1. CsCrS₂O₈ (space group P-3, trigonal): r²SCAN largest spin moment on one atom 2.842 μB
2. Ti₂W₁₀Al₃Cu (space group Fmm2, orthorhombic): HSE volume 15.2 Å³/atom
3. CePt₂Zn₃ (space group P6/mmm, hexagonal): GGA-PBEsol density 11.75 g/cm³, mean distance to the nearest neighbour 2.694 Å, lattice constant a 5.263 Å, lattice constant c 4.280 Å, mean distance from the Pt site to its 12 nearest neighbours 2.832 Å
4. CrPt₅ (space group P4/mmm, tetragonal): GGA-PBEsol net magnetic moment 0.08 μB/atom
5. Pt3AgAu (space group Cm), R3m order: r²SCAN theoretical band gap 0.00 eV
6. MnN₂O₂ (space group P-3m1, trigonal): HSE net magnetic moment 0.60 μB/atom
7. Sr4TiRuO8 (space group Cmmm): LAK (remark: doubtful: the gap is so narrow that the bands may be crossed or inverted) theoretical band gap 0.11 eV
8. MnPtNi₂N (space group P4/mmm, tetragonal), up-up-down spin configuration: GGA-PBEsol mean distance to the nearest neighbour 2.047 Å
9. Li₂Y₂SiS₆ (space group Cc, monoclinic): SOGGA mean electron effective mass 1.18 m_e
10. Hf₄Ru₅Ga (space group P4/mmm, tetragonal): GGA-PBEsol elastic constant C33 406.2 GPa, elastic constant C44 82.22 GPa, Poisson's ratio (Hill average) 0.291, longitudinal speed of sound in a polycrystal 5.125 km/s, transverse speed of sound in a polycrystal 2.782 km/s, elastic Debye temperature 367.4 K
11. Y2Zr2S7 (space group C2/m): GGA-PBEsol volume 27.6 Å³/atom
12. Ni₃Si (space group Pm-3m, cubic): r²SCAN lattice constant a 3.465 Å, density 8.153 g/cm³, mean distance to the nearest neighbour 2.450 Å, shortest distance from Si to its first shell of neighbours 2.450 Å, longest distance from Si to its first shell of neighbours 2.450 Å; vs measured: a = 3.507 Å (Cu3Au type), density 7.905 g/cm³ (Cu3Au type)
13. KTiSe₂ (space group C2/c, monoclinic): PET-OMat-S (machine-learned potential) formation energy -1.19 eV/atom
14. ordered Hf₀.₅Zr₀.₅Pd₃ (space group P4/mmm, tetragonal): MGGAC (remark: doubtful: the average over energy may be far from the value at the Fermi level itself, and can even change the other way) density of states within about 0.4 eV of the Fermi level 0.679 states/eV per atom
15. ordered Ta₀.₅Nb₀.₅Co₂Mo (space group P-4m2, tetragonal), ε_biax = +1.5% in the (001) plane, all other strains zero: r²SCAN density of states within about 0.2 eV of the Fermi level 1.343 states/eV per atom, energy relative to the unstrained cell 8.414 meV/atom, mean in-plane stress, positive in tension 6.929 GPa
16. Sn₄Si₉C (space group Cm, monoclinic): r²SCAN shortest distance from C to its first shell of neighbours 1.930 Å, longest distance from C to its first shell of neighbours 2.176 Å
17. Pb₃SnSe₄ (space group C2/m, monoclinic), under 3 GPa: PBE0 theoretical band gap 0.70 eV
18. Ti₂SnPtS₈ (space group P3m1, trigonal), ε_biax = -1.6% in the (0001) plane: LDA (remark: doubtful: the gap is so narrow that the bands may be crossed or inverted) theoretical band gap 0.05 eV
19. ordered Ba₀.₅Sr₀.₅Nb₂O₆ (space group P2/m, monoclinic): HSE theoretical band gap 4.12 eV; vs measured: Ba0.5Sr0.5Nb2O6 (tetragonal tungsten bronze, P4bm): band gap 3.26 eV (ceramic, spectroscopic ellipsometry)
20. Co₂PdSe₄ (space group P-1, triclinic), C2/m-ordered: HSEsol theoretical band gap 0.00 eV
21. Cd₂Be₃Te₅ (space group I-4m2, tetragonal): r²SCAN (remark: doubtful) mean electron effective mass 0.64 m_e
22. HgSbAs (space group P3m1, trigonal): rev-vdW-DF2 density 8.275 g/cm³, mean distance to the nearest neighbour 2.865 Å, lattice constant a 4.003 Å, lattice constant c 5.746 Å, shortest distance from Hg to another atom 3.065 Å
23. LuCoGaO₄ (space group Cm, monoclinic), under 6 GPa: r²SCAN+rVV10 largest spin moment on one atom 2.492 μB
24. ordered Ti₀.₂₅Zr₀.₇₅Ni (space group Pmmm, orthorhombic): WC theoretical band gap 0.00 eV
25. Mo₆SnGa (space group P4/mmm, tetragonal): LDA (remark: doubtful: it includes the strain energy of another functional's geometry) formation energy 0.17 eV/atom
26. ordered Hg₀.₅Mg₀.₅S₀.₇₅Te₀.₂₅ (space group Cm, monoclinic): TM mean electron effective mass 0.09 m_e
27. Pb₃Ge₂Sn (space group I-4m2, tetragonal), ε_biax = -2.25% in the (001) plane: GGA-PBEsol theoretical band gap 0.00 eV
28. NaInHfF₆ (space group P312, trigonal), ε_biax = +2% in the (10-10) plane: HSE volume 19.6 Å³/atom
29. SrCa3Ir2Ag2N2 (space group Cmmm): HSE density of states within about 0.4 eV of the Fermi level 0.327 states/eV per atom
30. Ga2CrTeO8 (space group Cmmm): r²SCAN largest spin moment on one atom 2.121 μB
31. Zr3VS3Se5 (space group P3m1): HSE06+D3(BJ) (remark: doubtful: the average over energy may be far from the value at the Fermi level itself, and can even change the other way) density of states within about 0.4 eV of the Fermi level 0.139 states/eV per atom
32. Mn2Pt2Ni5 (space group C2/m): GGA-PBEsol net magnetic moment 1.16 μB/atom